1. hexagonal NbC in P-6m2, no. 187, at the lattice parameters of WC: PET-OMat-S (machine-learned potential) (remark: without LO-TO splitting) maximum zone-center phonon frequency (no LO-TO splitting) 585 cm-1; vs observed: unstrained NbC (Fm-3m): zone-centre TO phonon 17 THz (zone-centre optical mode, TO and LO not distinguished)
2. Sr3PbTi2O9 in P-3m1: MACE-MPA-0 (machine-learned potential) (remark: without LO-TO splitting) maximum zone-center phonon frequency (no LO-TO splitting) 762 cm-1
3. Ba2CaTi3O9 in Amm2: rigid-ion Morse (force field) (remark: doubtful; without LO-TO splitting) maximum zone-center phonon frequency (no LO-TO splitting) 734 cm-1
4. rock-salt CaTe in Fm-3m, no. 225: PET-MAD-S 1.6 (machine-learned potential) (remark: without LO-TO splitting) maximum zone-center phonon frequency (no LO-TO splitting) 157 cm-1
5. rock-salt LuN: r²SCAN (remark: without LO-TO splitting) maximum zone-center phonon frequency (no LO-TO splitting) 253 cm-1; vs observed: LuN (Fm-3m): highest zone-centre phonon 273 cm⁻¹ (film, far-infrared FTIR)
6. cubic TiAl2 in Fm-3m, no. 225: GGA-PBE (remark: without LO-TO splitting) maximum zone-center phonon frequency (no LO-TO splitting) 315 cm-1
7. orthorhombic GaAl6NAs6 in Imm2, no. 44: PET-OMAD-S+D3(BJ) (machine-learned potential) (remark: without LO-TO splitting) maximum zone-center phonon frequency (no LO-TO splitting) 480 cm-1
8. monoclinic HfSi5N8 in Pm, no. 6: GFN1-xTB (tight binding) (remark: without LO-TO splitting) maximum zone-center phonon frequency (no LO-TO splitting) 964 cm-1